SiO$_2$ [No. 141], at 4 GPa / DFT (PBEsol) / lowest Γ-point phonon frequency excluding acoustic modes (imaginary reported as negative): 341.9 1/cm / mean clamped-ion dielectric constant: 3.255; vs expt.: SiO2 (amorphous) at ambient pressure: electronic permittivity = 2.25
epsilon-FeSi [No. 198], +1% biaxial strain in the (111) plane / GW (G0W0@PBE) / calculated direct gap E$_g$,dir: 0.295 eV; vs expt.: unstrained FeSi (cubic FeSi (B20), P213): smallest direct gap = 0.07 eV (single crystal, 7 K, spectroscopic ellipsometry)
Cu$_3$AsS$_4$ [No. 31] / DFT (PBEsol) / maximum first-shell Cu–neighbour separation r$_{max}$: 2.279 Å
PdS$_2$ [No. 61] / DFT (PBE) / average DOS within approximately ±0.4 eV of the Fermi level: 0.221 states/eV per atom
InGaSe$_3$ [No. 194] / MACE-MPA-0 (machine-learned potential) (remark: without LO-TO splitting) / highest-frequency Γ mode without LO–TO splitting: 234 1/cm
CoSi [No. 216] / r2SCAN meta-GGA / volume per atom: 16.1 Å^3/atom
HfTaSe$_4$ [No. 10], -1.2% biaxial strain in the (100) plane / PBE+D3(BJ) (remark: without LO-TO splitting) / highest-frequency Γ mode without LO–TO splitting: 249 1/cm
Li$_2$TaPO$_6$ [No. 83], at 4 GPa / GLLB-SC / calculated direct gap E$_g$,dir: 5.022 eV
HfTe$_2$ [No. 164], at 2 GPa / PBE+D3(BJ) / lattice parameter a: 3.819 Å / lattice constant c: 6.412 Å / density ρ: 8.891 g/cm^3 / average nearest-neighbour interatomic distance: 2.850 Å / shortest Hf–neighbor distance in the first coordination shell: 2.850 Å / maximum first-shell Hf–neighbour separation r$_{max}$: 2.850 Å; vs expt.: HfTe2 (CdI2 type, P-3m1) at ambient pressure: a = 3.951, c = 6.659 Å
TeO2 [P42/mnm] / DFT (PBE) / Hill shear modulus: 49.42 GPa / VRH Young's modulus: 133.2 GPa / elastic stiffness c11: 168.6 GPa / elastic stiffness c12: 130.2 GPa / elastic stiffness c13: 119.0 GPa / elastic stiffness c33: 247.5 GPa; vs expt.: TeO2 (P41212): Young's modulus = 45 GPa; TeO2 (amorphous): shear modulus = 20.6 GPa (298 K, ultrasonic)
Pb3CdSe4 [C2/m], -1.5% biaxial strain in the (100) plane / GFN1-xTB (tight binding) / ΔE vs. the undeformed cell: 2.763 meV/atom / half-trace of the in-plane stress tensor (compression negative): -1.173 GPa
YScGaN$_3$ [No. 44] / SevenNet-0 (machine-learned potential) / bulk modulus: 188 GPa